Calculated properties

formula  symmetry  system  observed  functional  remark  result
vanadium tin oxide V3SnO8  Immm  -  -  r2SCAN  -  calculated density 5.339 g/cm³; average nearest-neighbor distance ⟨dNN⟩ 1.909 angstrom; unit-cell edge length a 6.069 angstrom; b lattice parameter 6.384 angstrom; lattice constant c 6.414 angstrom; average distance from Sn to its 6 nearest neighbors 2.041 angstrom
chalcopyrite CuGaTe2  I-42d  -  density 5.99 g/cm³ (chalcopyrite), a = 6 Å (chalcopyrite, 300 K)  r2SCAN  -  calculated density 5.901 g/cm³; average nearest-neighbor distance ⟨dNN⟩ 2.590 angstrom; unit-cell edge length a 6.032 angstrom; lattice constant c 12.02 angstrom; average distance from Ga to its 4 nearest neighbors 2.649 angstrom
silver copper gallium selenide AgCuGa2Se4  I-42m  -  -  r2SCAN  -  calculated density 5.586 g/cm³; average nearest-neighbor distance ⟨dNN⟩ 2.442 angstrom; unit-cell edge length a 5.624 angstrom; lattice constant c 11.78 angstrom; mean bond length between the Se site and its 4 nearest neighbours 2.477 angstrom
Cs2V2Br5Cl  Amm2  -  -  HSE06  not the ground state  calculated density 4.020 g/cm³; average nearest-neighbor distance ⟨dNN⟩ 2.841 angstrom; unit-cell edge length a 6.504 angstrom; b lattice parameter 7.674 angstrom; lattice constant c 13.28 angstrom; mean bond length between the Cs site and its 12 nearest neighbours 3.930 angstrom
intermetallic Ti3Ag  Pm-3n  biaxial ε∥ = -2%, (001) plane  -  r2SCAN  -  calculated density 6.403 g/cm³; average nearest-neighbor distance ⟨dNN⟩ 2.592 angstrom; shortest bond length from Ti to its first coordination sphere 2.483 angstrom; maximum first-shell bond length around titanium 3.152 angstrom; strain perpendicular to the (001) plane 1.453 %
Mo2Cu3Ag3  Amm2  -  -  r2SCAN  -  calculated density 9.825 g/cm³; average nearest-neighbor distance ⟨dNN⟩ 2.632 angstrom; unit-cell edge length a 4.331 angstrom; b lattice parameter 5.596 angstrom; lattice constant c 9.849 angstrom; mean bond length between the Cu site and its 12 nearest neighbours 2.758 angstrom
Ta3N2S  P63/mmc  -  -  PBEsol  -  calculated density 13.94 g/cm³; average nearest-neighbor distance ⟨dNN⟩ 2.244 angstrom; unit-cell edge length a 3.113 angstrom; lattice constant c 17.12 angstrom; mean bond length between the N site and its 6 nearest neighbours 2.188 angstrom
Ta2NbCN2  Ama2  -  -  r2SCAN  -  calculated density 11.74 g/cm³; average nearest-neighbor distance ⟨dNN⟩ 2.089 angstrom; unit-cell edge length a 5.851 angstrom; b lattice parameter 9.197 angstrom; lattice constant c 5.203 angstrom; mean bond length between the Nb site and its 6 nearest neighbours 2.187 angstrom
AgSbF6  R-3  -  AgSbF6 (KSbF6 type, cubic, Ia-3): density 4.75 g/cm³ (pycnometry)  PBEsol  -  calculated density 4.036 g/cm³; average nearest-neighbor distance ⟨dNN⟩ 1.977 angstrom; shortest bond length from F to its first coordination sphere 1.914 angstrom; maximum first-shell bond length around fluorine 1.914 angstrom
MgHgTe2  P-4m2  -  -  r2SCAN  -  calculated density 5.760 g/cm³; average nearest-neighbor distance ⟨dNN⟩ 2.809 angstrom; average distance from Hg to its 4 nearest neighbors 2.850 angstrom; average distance from Mg to its 4 nearest neighbors 2.795 angstrom
zinc cadmium selenide ZnCd4Se5  R3m  -  -  r2SCAN  -  calculated density 5.476 g/cm³; average nearest-neighbor distance ⟨dNN⟩ 2.593 angstrom; unit-cell edge length a 4.264 angstrom; lattice constant c 52.57 angstrom; mean bond length between the Zn site and its 4 nearest neighbours 2.530 angstrom
Cu4Zn2Si2Se5S3  P1  -  -  HSE06  -  calculated density 4.768 g/cm³; average nearest-neighbor distance ⟨dNN⟩ 2.255 angstrom; unit-cell edge length a 6.329 angstrom; b lattice parameter 6.728 angstrom; lattice constant c 7.624 angstrom; average distance from S to its 4 nearest neighbors 2.285 angstrom
strontium platinum silicide SrPtSi2  R-3m  -  -  r2SCAN  -  calculated density 6.798 g/cm³; average nearest-neighbor distance ⟨dNN⟩ 2.652 angstrom; unit-cell edge length a 4.104 angstrom; lattice constant c 17.02 angstrom; mean bond length between the Si site and its 6 nearest neighbours 2.628 angstrom
magnesium zinc silicide MgZnSi  F-43m  -  -  r2SCAN  -  calculated density 3.701 g/cm³; average nearest-neighbor distance ⟨dNN⟩ 2.579 angstrom; unit-cell edge length a 5.957 angstrom; mean bond length between the Si site and its 4 nearest neighbours 2.579 angstrom
Ba2RuTaO6  Fm-3m  -  -  r2SCAN  -  calculated density 8.133 g/cm³; average nearest-neighbor distance ⟨dNN⟩ 2.175 angstrom; unit-cell edge length a 8.108 angstrom; mean bond length between the Ru site and its 6 nearest neighbours 2.061 angstrom
intermetallic CrWPt8Pd2  Fmmm  -  -  r2SCAN  -  calculated density 18.49 g/cm³; average nearest-neighbor distance ⟨dNN⟩ 2.722 angstrom; unit-cell edge length a 5.505 angstrom; b lattice parameter 7.870 angstrom; lattice constant c 16.66 angstrom; average distance from W to its 12 nearest neighbors 2.747 angstrom
NbRuRhPt  Pmmm  -  -  r2SCAN  -  calculated density 13.83 g/cm³; average nearest-neighbor distance ⟨dNN⟩ 2.722 angstrom; unit-cell edge length a 3.815 angstrom; b lattice parameter 3.882 angstrom; lattice constant c 3.987 angstrom; mean bond length between the Nb site and its 12 nearest neighbours 2.754 angstrom
Ti3WC2As2  P3m1  -  -  r2SCAN  -  calculated density 7.888 g/cm³; average nearest-neighbor distance ⟨dNN⟩ 2.274 angstrom; unit-cell edge length a 3.220 angstrom; lattice constant c 11.76 angstrom; mean bond length between the W site and its 3 nearest neighbours 2.167 angstrom
Lu4PdPt3P4  Fmm2  -  -  r2SCAN  -  calculated density 11.58 g/cm³; average nearest-neighbor distance ⟨dNN⟩ 2.569 angstrom; unit-cell edge length a 7.561 angstrom; b lattice parameter 8.157 angstrom; lattice constant c 14.10 angstrom; average distance from Pt to its 3 nearest neighbors 2.354 angstrom
hexagonal Pt2Si  -  -  density 16.271 g/cm³ (β, Fe2P type, X-ray density), a = 6.525, c = 3.603 Å (C22)  r2SCAN  -  calculated density 15.89 g/cm³; average nearest-neighbor distance ⟨dNN⟩ 2.410 angstrom; unit-cell edge length a 6.472 angstrom; lattice constant c 3.614 angstrom; average first-shell bond length around the Pt site 2.683 angstrom
RbGeAs  P3m1  -  -  r2SCAN  -  calculated density 4.429 g/cm³; average nearest-neighbor distance ⟨dNN⟩ 2.856 angstrom; unit-cell edge length a 3.950 angstrom; lattice constant c 6.466 angstrom; mean bond length between the Rb site and its 6 nearest neighbours 3.493 angstrom
intermetallic LaCuPb  P63mc  -  -  PBEsol  -  calculated density 9.288 g/cm³; average nearest-neighbor distance ⟨dNN⟩ 2.872 angstrom; unit-cell edge length a 4.678 angstrom; lattice constant c 7.729 angstrom; mean bond length between the Cu site and its 7 nearest neighbours 2.967 angstrom
silver manganese lead sulfide Ag2MnPbS4  I-42m  -  -  r2SCAN  -  calculated density 5.218 g/cm³; average nearest-neighbor distance ⟨dNN⟩ 2.396 angstrom; unit-cell edge length a 5.907 angstrom; lattice constant c 11.05 angstrom; mean bond length between the S site and its 4 nearest neighbours 2.515 angstrom
Mg2TeS  Cm  -  -  HSE06  -  calculated density 3.121 g/cm³; average nearest-neighbor distance ⟨dNN⟩ 2.548 angstrom; unit-cell edge length a 15.73 angstrom; b lattice parameter 4.312 angstrom; lattice constant c 7.414 angstrom; β (conventional cell) 118.2 deg
NaBeSb  P-6m2  -  NaBeSb (Ni2In type, P63/mmc): density 3.71 g/cm³ (directly measured density)  HSE06  -  calculated density 3.591 g/cm³; average nearest-neighbor distance ⟨dNN⟩ 2.718 angstrom; unit-cell edge length a 4.126 angstrom; lattice constant c 4.822 angstrom; mean bond length between the Sb site and its 3 nearest neighbours 2.382 angstrom
francium gold sulfide FrAuS  Cmcm  -  -  r2SCAN  -  calculated density 6.328 g/cm³; average nearest-neighbor distance ⟨dNN⟩ 2.750 angstrom; unit-cell edge length a 5.361 angstrom; b lattice parameter 15.23 angstrom; lattice constant c 5.810 angstrom; mean bond length between the Au site and its 2 nearest neighbours 2.336 angstrom
BeMg3Te2S2  Cm  -  -  r2SCAN  -  calculated density 3.307 g/cm³; average nearest-neighbor distance ⟨dNN⟩ 2.414 angstrom; unit-cell edge length a 13.96 angstrom; b lattice parameter 4.092 angstrom; lattice constant c 7.182 angstrom; β (conventional cell) 100.9 deg
In3BAsSb3  Pm  -  -  r2SCAN  -  calculated density 5.694 g/cm³; average nearest-neighbor distance ⟨dNN⟩ 2.506 angstrom; unit-cell edge length a 7.541 angstrom; b lattice parameter 4.318 angstrom; lattice constant c 7.590 angstrom; β (conventional cell) 110.2 deg
ferroelectric NaNO2  -  -  density 2.168 g/cm³ (β, 298 K), a = 3.665, b = 5.358, c = 5.67 Å (diffraction, on the paper's own axes)  HSE06  -  calculated density 2.124 g/cm³; average nearest-neighbor distance ⟨dNN⟩ 1.560 angstrom; unit-cell edge length a 3.587 angstrom; b lattice parameter 5.406 angstrom; lattice constant c 5.564 angstrom; mean bond length between the Na site and its 7 nearest neighbours 2.512 angstrom
vanadium carbide V3C4  Immm  -  -  r2SCAN  -  calculated density 5.949 g/cm³; average nearest-neighbor distance ⟨dNN⟩ 1.830 angstrom; unit-cell edge length a 2.593 angstrom; b lattice parameter 3.623 angstrom; lattice constant c 11.94 angstrom; average first-shell bond length around the C site 1.547 angstrom
antiperovskite Ti3AlC  -  biaxial ε∥ = -1.2%, (001) plane  -  r2SCAN  -  calculated density 4.270 g/cm³; average nearest-neighbor distance ⟨dNN⟩ 2.236 angstrom; shortest bond length from C to its first coordination sphere 2.059 angstrom; maximum first-shell bond length around carbon 2.095 angstrom; strain perpendicular to the (001) plane 0.536 %
Sr3CaSb4N4  Cm  -  -  r2SCAN  -  calculated density 5.026 g/cm³; average nearest-neighbor distance ⟨dNN⟩ 2.172 angstrom; unit-cell edge length a 10.67 angstrom; b lattice parameter 8.790 angstrom; lattice constant c 7.657 angstrom; β (conventional cell) 128.9 deg